r2SCAN meta-GGA predicts that Mn8Fe3NiAs4 (P-43m) (remark: doubtful) has a calculated band gap of 0.0 eV. DFT (PBEsol) gives the ordered In0.8Al0.2Sb (100) surface (I-4m2, No. 119) (slab thickness = 9.1 Å) an ionization potential (IP) of 4.6 eV. HISS predicts that CdZn4Se2Te3 (R3m) has a calculated band gap of 1.4 eV. vdW-DF3-opt1 gives the (001) surface of KMnO4 (Pnma) (11.1 Å film) (remark: doubtful: it includes the strain energy of another functional's geometry) a surface energy of 0.2 J/m^2. LDA+SOC predicts that the (110) surface of CrCo2Ge (Fm-3m) (4.0 Å film) (remark: doubtful: it includes the strain energy of another functional's geometry) has a surface energy of 2.2 J/m^2. DFT (PBEsol) gives Sn at the Zr position (Sn(Zr)) (next to 3 S and 3 Se) in a sheet of Zr2TiS3Se3 (1 in every 6 substituted) (remark: doubtful) an ionization potential (IP) of 5.9 eV. r2SCAN meta-GGA gives a neutral P vacancy in Zr5Sb3P (P63/mcm) (36-atom cell) an average nearest-neighbor outward relaxation at the defect site of -0.019 Å and a max. displacement of host atoms of 0.176 Å. r2SCAN meta-GGA predicts that In at the Tl position (In(Tl)) in ordered Mg0.5Zn0.5TlF3 (P4/mmm, No. 123) (doped with 25% indium) has a calculated max. energy gap near E_F of 3.153 eV and a calculated E_LUMO − E_HOMO of 3.153 eV. DFT (PBEsol) gives Ru at the Ir position (Ru(Ir)) (site 2 of 4) in La3Ir8In (Cm, No. 8) (1 in every 24 substituted) an energy of substitution of 0.9 eV. DFT (PBEsol) gives the ordered Ba0.5Sr0.5 (10-10) surface (P-3m1, No. 164) (slab thickness = 3.7 Å) (remark: doubtful) an average DOS within approximately ±0.2 eV of the Fermi level of 2.605 states/eV per atom. HSE06 hybrid DFT predicts that a neutral Zr vacancy (site 1 of 4) in Zr7CN6 (C2/m) (42-atom cell) has an average DOS within approximately ±0.4 eV of the Fermi level of 0.221 states/eV per atom. vdW-DF2 predicts that the Zn2GaPN4 (100) surface (I-4, No. 82) (slab thickness = 6.7 Å) (remark: doubtful: it includes the strain energy of another functional's geometry) has a surface energy of 2.7 J/m^2. HSE03 gives a (100)-cut slab of LaRhPdSbAs (≈9-Å-thick layer with the outermost Rh substituted by Ir, indices in the ordered crystal's lattice basis) an average DOS within approximately ±0.2 eV of the Fermi level of 0.446 states/eV per atom. r2SCAN meta-GGA predicts that Ti2PtAl3 (P63/mmc, No. 194) has an average DOS within approximately ±0.4 eV of the Fermi level of 0.550 states/eV per atom, a spin polarization near the Fermi level of -20.65 % and a largest local magnetic moment (spin contribution) of 0.857 Bohr magnetons. DFT-LDA gives Ti3Te (Pm-3m) an average DOS within approximately ±0.2 eV of the Fermi level of 1.384 states/eV per atom. PBEsol+DMFT predicts that Sc4Ir2CoNi (C2/m) has a max. long-lived d moment (PM state) of 0.391 Bohr magnetons, an instantaneous d-shell moment (maximum over sites) of 1.453 Bohr magnetons and a mass enhancement m*/m of 1.334. r2SCAN meta-GGA gives the Sr2OPo (001) surface (P4/nmm, No. 129) (slab thickness = 9.5 Å) a surface energy of 0.3 J/m^2. DFT-LDA predicts that manganese selenogallate (MnGa2Se4) (I-4, No. 82) has a largest local magnetic moment (spin contribution) of 4.644 Bohr magnetons. As measured, it has an ordered moment of 4.8 μB (for Mn, neutron powder diffraction at 4.2 and 3 K). HSE06 hybrid DFT gives Na3Ba3SbBi2 (P-62m, No. 189) a harmonic mean of the directional hole effective masses of 0.224 m₀. r2SCAN meta-GGA gives Ag at the Fe position (Ag(Fe)) in Ba2FeWO6 (Fm-3m, No. 225) (1 in every 4 substituted) an average DOS within approximately ±0.4 eV of the Fermi level of 0.196 states/eV per atom, a spin polarization near the Fermi level of -83.99 %, a net spin magnetization integrated over the cell of 12.98 Bohr magnetons and a largest local magnetic moment (spin contribution) of 3.852 Bohr magnetons. optPBE-vdW gives La3RhAl3Sn2 (P-62m) an average DOS within approximately ±0.2 eV of the Fermi level of 0.436 states/eV per atom. DFT-LDA predicts that a neutral Ge vacancy defect (Vac(Ge)) in SnGeSi (I-4m2, No. 119) (pure-element reservoirs, 30-atom supercell) (remark: doubtful: it includes the strain energy of another functional's geometry) has an E_form of 2.7 eV. HSE06 hybrid DFT gives a neutral Os-on-Y antisite (Os(Y)) in YOs3B2 (P6/mmm, No. 191) (36-site supercell) an average DOS within approximately ±0.4 eV of the Fermi level of 0.419 states/eV per atom. DFT (PBEsol) gives Sc2InC (R-3m, No. 166) an average DOS within approximately ±0.4 eV of the Fermi level of 0.563 states/eV per atom. r²SCAN+SOC gives the ordered Ge2.5Si1.5C (010) surface (Imm2, No. 44) (slab thickness = 5.4 Å) an average DOS within approximately ±0.2 eV of the Fermi level of 0.241 states/eV per atom. DFT (PBEsol) gives the (110) surface of NiCuAl2 (Fm-3m) (6.2 Å film) a workfunction of 4.8 eV. r²SCAN+SOC predicts that Mo substituting for W in TaW2 (I4/mmm) (1 in 18) has an average DOS within approximately ±0.4 eV of the Fermi level of 0.432 states/eV per atom. r2SCAN meta-GGA gives a neutral O vacancy (site 1 of 2) in Sr2Ti2O5 (P4/mmm) (36-atom cell) an average DOS within approximately ±0.4 eV of the Fermi level of 0.343 states/eV per atom. PET-MAD-S 1.6 (machine-learned potential) gives MgAu2AgAl2 (P-3m1) an isotropic shear modulus μ (Hill approximation) of 32.57 GPa, an E_VRH of 87.82 GPa, an elastic modulus C11 of 176.6 GPa, an elastic modulus C12 of 87.27 GPa, an elastic modulus C13 of 65.97 GPa and an elastic modulus C33 of 110.9 GPa. HSE06 hybrid DFT predicts that Cu at the Ag position (Cu(Ag)) in YAgAl4Ge2 (R-3m, No. 166) (1 in every 4 substituted) has an average DOS within approximately ±0.4 eV of the Fermi level of 0.182 states/eV per atom. r2SCAN meta-GGA predicts that a neutral Y vacancy (next to 2 Al and 4 S) in Y4AlS3 (Cmmm) (32-atom cell) has an average DOS within approximately ±0.4 eV of the Fermi level of 0.342 states/eV per atom. PET-OMAD-S+D3(BJ) (machine-learned potential) predicts that an isolated sheet of Sb2SeTe2 (C2/m, No. 12) (1L) has an energy of cleavage of 0.7 J/m^2.